crystal; symmetry; system; method; remark; result; lab value
Mn4CoPtNi4; P4/m; +2% biaxial strain in the (001) plane; r²SCAN; not the ground state; "density of electronic states g(E) within roughly 0.2 eV on either side of the Fermi level 0.440 states/eV per atom; spin polarisation near the Fermi level -21.50 %; largest on-site spin moment 3.688 Bohr magnetons"; -
infinite-layer SrCuO₂; -; -1.2% biaxial strain parallel to (100); vdW-DF; -; "density of electronic states g(E) within roughly 0.2 eV on either side of the Fermi level 0.206 states/eV per atom; average Fermi velocity 6.100 10⁵ m/s; strain energy 2.541 meV per atom; avg. in-plane stress (+ = tension) -2.230 GPa"; -
B1 HfC; -; -; r²SCAN; -; "density of electronic states g(E) within roughly 0.2 eV on either side of the Fermi level 0.118 states/eV per atom; G_VRH 199.2 GPa; polycrystalline Young's modulus (Hill) 473.5 GPa; stiffness matrix element C11 537.1 GPa; stiffness matrix element C12 111.6 GPa; stiffness matrix element C44 190.6 GPa"; shear modulus 193 GPa (B1 NaCl), Young's modulus 420 GPa (rocksalt, 298 K), C11 500 GPa, C12 114 GPa (B1 NaCl, 298 K), C44 180 GPa
TaAu₆Ni₂; C2/m; -; PBEsol; -; density of electronic states g(E) within roughly 0.2 eV on either side of the Fermi level 0.390 states/eV per atom; -
CoPt3; Pm-3m; -; PBEsol+SOC; -; "density of electronic states g(E) within roughly 0.2 eV on either side of the Fermi level 1.383 states/eV per atom; largest on-site spin moment 1.845 Bohr magnetons; magnitude of the largest atomic orbital magnetic moment 0.057 Bohr magnetons"; ordered moment 1.64 μB (L1_2 ordered, for Co, bulk, chemically ordered, polarized neutron scattering)
Cr₂Hf₂C₃; R3m; +1% biaxial strain parallel to (101̄0); r²SCAN; doubtful: the average over energy may be far from the value at the Fermi level itself, and can even change the other way; density of electronic states g(E) within roughly 0.2 eV on either side of the Fermi level 0.251 states/eV per atom; -
TaRh; P4/nmm; -; r²SCAN; -; "density of electronic states g(E) within roughly 0.2 eV on either side of the Fermi level 0.859 states/eV per atom; average Fermi velocity 3.872 10⁵ m/s"; -
Ta₂Mn₃Al; Cmmm; +1.2% biaxial strain parallel to (001); PBEsol; -; "density of electronic states g(E) within roughly 0.2 eV on either side of the Fermi level 0.744 states/eV per atom; spin polarisation near the Fermi level -74.49 %; largest on-site spin moment 0.818 Bohr magnetons; strain energy 4.774 meV per atom; avg. in-plane stress (+ = tension) 4.802 GPa"; -
BaZnSb₂; P4/nmm; +1.6% biaxial strain parallel to (001); HSE06; doubtful; density of electronic states g(E) within roughly 0.2 eV on either side of the Fermi level 0.107 states/eV per atom; -
L12 Fe₃Ga; -; -; HSE06; -; "density of electronic states g(E) within roughly 0.2 eV on either side of the Fermi level 0.351 states/eV per atom; spin polarisation near the Fermi level -31.54 %; largest on-site spin moment 2.827 Bohr magnetons"; Fe3Ga (Fm-3m): ordered moment 2.18 μB (for Fe, 298 K, site D)
Nb₂Cu₃; I4/mmm; -; LDA; -; density of electronic states g(E) within roughly 0.2 eV on either side of the Fermi level 0.690 states/eV per atom; -
Mn₂B; I4/mcm; at p = 4 GPa; TASK; -; density of electronic states g(E) within roughly 0.2 eV on either side of the Fermi level 0.741 states/eV per atom; -
L12 NbRu₃; -; under uniaxial strain of -1.2% in the [110] direction; vdW-DF3-opt1; -; "density of electronic states g(E) within roughly 0.2 eV on either side of the Fermi level 1.135 states/eV per atom; average Fermi velocity 4.734 10⁵ m/s"; -
Nb3Te2; I4/mmm; +0.75% uniaxial strain along [110]; rev-vdW-DF2; -; "density of electronic states g(E) within roughly 0.2 eV on either side of the Fermi level 0.509 states/eV per atom; strain energy 0.695 meV per atom; uniaxial stress (tension positive) 1.432 GPa"; -
La₂InO₂; I4/mmm; constrained to the La₂BiO₂ lattice; v2-sregTM; -; density of electronic states g(E) within roughly 0.2 eV on either side of the Fermi level 0.993 states/eV per atom; -
antiperovskite La₃InN; Pm3̄m; biaxially strained by +4.5% in the (001) plane, cell otherwise fixed; WC+SOC; -; density of electronic states g(E) within roughly 0.2 eV on either side of the Fermi level 0.563 states/eV per atom; -
D03 Cu₃Sn; -; -; PBEsol; -; "density of electronic states g(E) within roughly 0.2 eV on either side of the Fermi level 0.211 states/eV per atom; average Fermi velocity 12.40 10⁵ m/s"; -
Ir₅Au; Cmmm; biaxially strained by +2% in the (100) plane, cell otherwise fixed; PBEsol; -; "density of electronic states g(E) within roughly 0.2 eV on either side of the Fermi level 1.353 states/eV per atom; strain energy 25.56 meV per atom; avg. in-plane stress (+ = tension) 13.36 GPa"; -
PtCu₃Al; Imm2; +2.25% shear deformation between [001] and [100]; HSE06; -; "density of electronic states g(E) within roughly 0.2 eV on either side of the Fermi level 0.253 states/eV per atom; strain energy 0.885 meV per atom; shearing stress 0.970 GPa"; -
Hf5Bi4; I4/m; +1.6% biaxial strain in the (001) plane, other dimensions held; MS0; -; density of electronic states g(E) within roughly 0.2 eV on either side of the Fermi level 0.937 states/eV per atom; -
Al₂NAs; R3̄m; -; r²SCAN+D4; -; density of electronic states g(E) within roughly 0.2 eV on either side of the Fermi level 0.300 states/eV per atom; -
MoCo₄Al₅; P4/mmm; -2.4% biaxial strain parallel to (001); HSE06; -; "density of electronic states g(E) within roughly 0.2 eV on either side of the Fermi level 0.328 states/eV per atom; avg. in-plane stress (+ = tension) -3.740 GPa"; -
Ti₂Fe; I4/mmm; +1% biaxial strain parallel to (110); SCAN+rVV10; -; "density of electronic states g(E) within roughly 0.2 eV on either side of the Fermi level 1.098 states/eV per atom; average Fermi velocity 2.570 10⁵ m/s"; -
Ti₅Nb; Amm2; -; mBEEF; -; density of electronic states g(E) within roughly 0.2 eV on either side of the Fermi level 1.234 states/eV per atom; -
MoAs₂; C2/m; -; r²SCAN; -; density of electronic states g(E) within roughly 0.2 eV on either side of the Fermi level 0.327 states/eV per atom; -
PtCu; Pm3̄m; -; LDA; -; "density of electronic states g(E) within roughly 0.2 eV on either side of the Fermi level 1.266 states/eV per atom; average Fermi velocity 2.938 10⁵ m/s"; -
Nb5V2; I4/mmm; -3.6% biaxial strain in the (001) plane, other dimensions held; r²SCAN; doubtful: the average over energy may be far from the value at the Fermi level itself, and can even change the other way; density of electronic states g(E) within roughly 0.2 eV on either side of the Fermi level 1.343 states/eV per atom; -
L10 NiFe; P4/mmm; +2.25% shear strain between [100] and [001]; rev-vdW-DF2+SOC; -; "density of electronic states g(E) within roughly 0.2 eV on either side of the Fermi level 0.646 states/eV per atom; largest on-site spin moment 2.493 Bohr magnetons; magnitude of the largest atomic orbital magnetic moment 0.047 Bohr magnetons"; unstrained Fe0.5Ni0.5 (alloy, Fm-3m): ordered moment 2.6 μB (for Fe, neutron diffraction and magnetometry)
Nb₃ZrBi₂P₂; P3m1; -; r²SCAN; -; "density of electronic states g(E) within roughly 0.2 eV on either side of the Fermi level 0.547 states/eV per atom; G_VRH 57.37 GPa; polycrystalline Young's modulus (Hill) 149.6 GPa; stiffness matrix element C11 180.0 GPa; stiffness matrix element C12 85.95 GPa; stiffness matrix element C13 109.1 GPa"; -
Ge2SiC2; Ima2; -; r²SCAN; -; density of electronic states g(E) within roughly 0.2 eV on either side of the Fermi level 0.300 states/eV per atom; -
WMoPt2; Cmmm; -; HSE06; -; "density of electronic states g(E) within roughly 0.2 eV on either side of the Fermi level 0.562 states/eV per atom; average Fermi velocity 5.370 10⁵ m/s"; -
NdCu₂GeP; I4mm; -; HSE06; -; "density of electronic states g(E) within roughly 0.2 eV on either side of the Fermi level 0.302 states/eV per atom; spin polarisation near the Fermi level 15.37 %; largest on-site spin moment 3.052 Bohr magnetons"; -